{"formula": "rhombohedral Zn4BeS4Se", "sg": "R3m, #160", "xc": "DD-RSH-CAM", "calculated minimum direct band gap [eV]": 3.600}
{"formula": "rhombohedral YLi2RbCl6", "sg": "R-3, #148", "case": "[0001]–[1-100] shear strain: +5.4%", "xc": "TPSSh", "calculated minimum direct band gap [eV]": 6.470}
{"formula": "trigonal HfNa2F6", "sg": "P-31m, #162", "xc": "HSE", "calculated minimum direct band gap [eV]": 9.767}
{"formula": "trigonal Zn3MgSe2Te2", "sg": "P3m1, #156", "xc": "HSE", "calculated minimum direct band gap [eV]": 1.679}
{"formula": "orthorhombic Zn3Hg2CdS6", "sg": "Pmm2, #25", "case": "fixed CdHg2Zn3Se6 cell", "xc": "GLLB-SC", "calculated minimum direct band gap [eV]": 1.299}
{"formula": "tetragonal InCd2AgS4", "sg": "I-42m, #121", "case": "pressurized to 1.5 GPa", "xc": "GW (G0W0@HSE06)", "calculated minimum direct band gap [eV]": 2.030}
{"formula": "LiSrP", "sg": "P-6m2", "case": "-2.4% biaxial strain in the (11-20) plane", "xc": "HSE", "calculated minimum direct band gap [eV]": 1.779, "total energy per atom referenced to zero strain [meV atom⁻¹]": 9.330, "⟨σ∥⟩ (tension positive) [GPa]": -2.916}
{"formula": "tetragonal BeMgGeSiAs4", "sg": "I-4, #82", "xc": "WC", "calculated minimum direct band gap [eV]": 1.147}
{"formula": "tetragonal AlKS2", "sg": "I-42d, #122", "case": "fixed KAlSe2 cell", "xc": "GGA-PBEsol", "calculated minimum direct band gap [eV]": 3.082}
{"formula": "NiAs-type BaO", "sg": "P63/mmc, #194", "case": "under uniaxial strain of +1.2% in the [1-100] direction", "xc": "B3LYP", "calculated minimum direct band gap [eV]": 4.248, "total energy per atom referenced to zero strain [meV atom⁻¹]": 0.701, "tension-positive uniaxial stress [GPa]": 0.901, "measured": "unstrained BaO (NaCl type, Fm-3m): smallest direct gap 3.98 eV (single crystal, 2 K, direct gap at X point)"}
{"formula": "rhombohedral Y2Se3", "sg": "R-3m, #166", "case": "fixed Sc2Se3 cell", "xc": "HSE06+D3", "calculated minimum direct band gap [eV]": 2.523}
{"formula": "orthorhombic TiSi3C4", "sg": "Pmm2, #25", "case": "+1% biaxial strain parallel to (001), zero out-of-plane strain", "xc": "MS1", "calculated minimum direct band gap [eV]": 1.885}
{"formula": "trigonal AgScS2", "sg": "P3m1, #156", "xc": "HSE", "calculated minimum direct band gap [eV]": 3.104}
{"formula": "AuAlSe2", "sg": "R-3m", "xc": "optB88-vdW", "calculated minimum direct band gap [eV]": 1.558}
{"formula": "orthorhombic N", "sg": "Cmcm, #63", "xc": "r2SCAN+D3(BJ)", "calculated minimum direct band gap [eV]": 7.558, "measured": "N2 (Pa-3): optical gap 8.5 eV (film, 6 K, VUV absorption)"}
{"formula": "trigonal CdS", "sg": "P3121, #152", "xc": "AK13", "remark": "doubtful: the cell's symmetry or starting geometry may have kept it from a lower structure", "calculated minimum direct band gap [eV]": 2.379, "measured": "CdS (P63mc): band gap 2.4 eV (295 K)"}